First-principles data

compound & symmetry & system & theory & remark & result & measured \\
\hline
Ti$_{4}$S$_{3}$Se$_{5}$ & No. 156 & - & PBE & - & calculated bandgap 0.0 eV & - \\
fcc erbium & - & +1.6% [001] uniaxial strain & r2SCAN+D4 & - & mean density of states in a window of roughly ±0.2 eV centred on E$_{F}$ 7.619 states/eV per atom; spin polarisation near the Fermi level -81.20 %; highest spin moment of any atom 2.681 μ_B & unstrained Er (hcp, P63/mmc): ordered moment 9 μB (for Er, neutron diffraction) \\
CuNi3 & Pm-3m & at 8 GPa & PBE & - & average v$_{F}$ 2.710 10⁵ m/s; highest spin moment of any atom 0.509 μ_B & - \\
Ga$_{2}$Sb$_{2}$S$_{3}$Te$_{3}$ & No. 8 & - & PET-OMat-S+D3(BJ) (machine-learned potential) & - & Voigt–Reuss–Hill shear modulus 12.97 GPa; VRH Young's modulus 33.21 GPa & - \\
orthorhombic HCoSe2 & #63 & - & PET-OMat-S (machine-learned potential) & - & Voigt–Reuss–Hill shear modulus 23.02 GPa; VRH Young's modulus 62.78 GPa; Poisson's ratio (Hill) 0.364; longitudinal sound velocity v$_{l}$ (polycrystalline) 4.463 km/s; polycrystalline shear wave velocity 2.066 km/s; Θ$_{D}$ (elastic) 270.7 K & - \\
WMoO6 & P4/mmm & at 3 GPa & r2SCAN & - & calculated bandgap 0.2 eV & - \\
magnesium antimonide (Mg$_{3}$Sb$_{2}$) & No. 164 & - & PET-OMat-S (machine-learned potential) & - & lowest Γ-point phonon frequency excluding acoustic modes (imaginary reported as negative) 71.28 1/cm & - \\
GaAl$_{2}$InO$_{6}$ & No. 146 & +1.5% [1-100]/[0001] shear strain & PBEsol & - & strain energy per atom 0.629 meV per atom; stress in shear 1.364 GPa & - \\
monoclinic dicopper tin trisulfide & - & -1% (001) biaxial strain & LDA & - & atomic volume 19 A^3/atom & unstrained Cu2SnS3 (Cc): volume 20.11 Å³/atom (diffraction) \\
MgZnO$_{2}$ & No. 123 & -1% [100] uniaxial strain & rigid-ion Morse (force field) & - & lowest Γ-point phonon frequency excluding acoustic modes (imaginary reported as negative) 203.5 1/cm & - \\
t-zirconia & - & +0.8% [100] uniaxial strain & GW (G0W0 from LDA) & - & calculated bandgap 5.7 eV & unstrained ZrO2 (tetragonal, P42/nmc): band gap 5.8 eV \\
VTaSi$_{2}$ & No. 65 & - & PET-MAD-S 1.6 (machine-learned potential) & without LO-TO splitting & highest-frequency Γ mode without LO–TO splitting 399 1/cm & - \\
spinel Y$_{2}$CaS$_{4}$ & - & - & PET-OMAD-S+D3(BJ) (machine-learned potential) & - & lowest Γ-point phonon frequency excluding acoustic modes (imaginary reported as negative) 46.40 1/cm & - \\
Ca2CdNiO6 & P4/mmm & - & PET-OMat-S (machine-learned potential) & - & atomic volume 13 A^3/atom & - \\
rutile hafnium oxide & - & +2.4% [100] uniaxial strain & PET-OMAD-S+D3(BJ) (machine-learned potential) & - & atomic volume 12 A^3/atom & unstrained HfO2 (P21/c): volume 11.53 Å³/atom (diffraction) \\
palladium(II) selenide (PdSe) & No. 186 & - & SCAN & - & mean density of states in a window of roughly ±0.2 eV centred on E$_{F}$ 0.842 states/eV per atom; average v$_{F}$ 4.822 10⁵ m/s & - \\
Nb$_{2}$Si$_{3}$C$_{5}$ & No. 160 & - & PBE & - & lattice parameter a 3.195 angstrom; cell parameter along the c axis 40.74 angstrom; mass density 4.566 g/cc; average nearest-neighbor distance ⟨d$_{NN}$⟩ 1.956 angstrom & - \\
niobium disulfide (NbS$_{2}$) & - & two-dimensional (2D) nanosheet & PBE & - & work function 6.1 eV & - \\
Hf3ZrS6Se2 & Pm & +4.5% biaxial strain in the (001) plane, other dimensions held & HSE06 & - & calculated min. direct gap 1.698 eV & - \\
Ge5Si & Imm2 & +0.5% biaxial strain in the (001) plane & PBEsol & - & lowest Γ-point phonon frequency excluding acoustic modes (imaginary reported as negative) 75.46 1/cm & - \\
LiC & Immm & - & WC & - & calculated min. direct gap 3.427 eV & - \\
PbSeO4 & C2/c & - & PBEsol & - & atomic volume 16 A^3/atom & PbSeO4 (Pnma): volume 14.37 Å³/atom (diffraction) \\
InOBr & Fddd & - & r2SCAN+D3(BJ)-ATM & - & atomic volume 18 A^3/atom & - \\
Ti$_{4}$Si$_{3}$Ge & No. 10 & - & r2SCAN & - & mean density of states in a window of roughly ±0.2 eV centred on E$_{F}$ 0.493 states/eV per atom & - \\
GaNO$_{4}$ & No. 82 & - & LDA & - & lowest Γ-point phonon frequency excluding acoustic modes (imaginary reported as negative) 159.2 1/cm & - \\
η2-AlCu & C2/m & +4.5% uniaxial strain along [001] & EAM (force field) & - & strain energy per atom 10.30 meV per atom; σ$_{uniaxial}$ (tensile > 0) 5.495 GPa & - \\
theta-alumina & - & - & PBE & without LO-TO splitting & highest-frequency Γ mode without LO–TO splitting 803 1/cm & Al2O3 (corundum, R-3c): highest zone-centre phonon 751 cm⁻¹ (ceramic, Raman backscattering) \\
Al$_{3}$As$_{2}$Sb & No. 119 & +1.5% [001] uniaxial strain & PBE & - & directionally averaged hole effective mass (harmonic mean) 0.193 m0; strain energy per atom 1.131 meV per atom; σ$_{uniaxial}$ (tensile > 0) 0.987 GPa & - \\
GaIn2BN4 & P3m1 & - & GW (G0W0 from PBE) & - & calculated min. direct gap 0.980 eV & - \\
zinc-blende SiGe & F-43m & -0.8% biaxial strain in the (110) plane & Tersoff (force field) & - & atomic volume 21 A^3/atom & - \\
NbSiO$_{4}$ & No. 3 & - & PBEsol & - & mass density 2.883 g/cc; average nearest-neighbor distance ⟨d$_{NN}$⟩ 1.697 angstrom; lattice parameter a 5.545 angstrom; b-axis length 6.390 angstrom; cell parameter along the c axis 9.031 angstrom; β (conventional cell) 92.56 ° & - \\
NaNbS2 & P63/mmc & -1.5% biaxial strain in the (10-10) plane & PBEsol & - & calculated min. direct gap 1.387 eV & - \\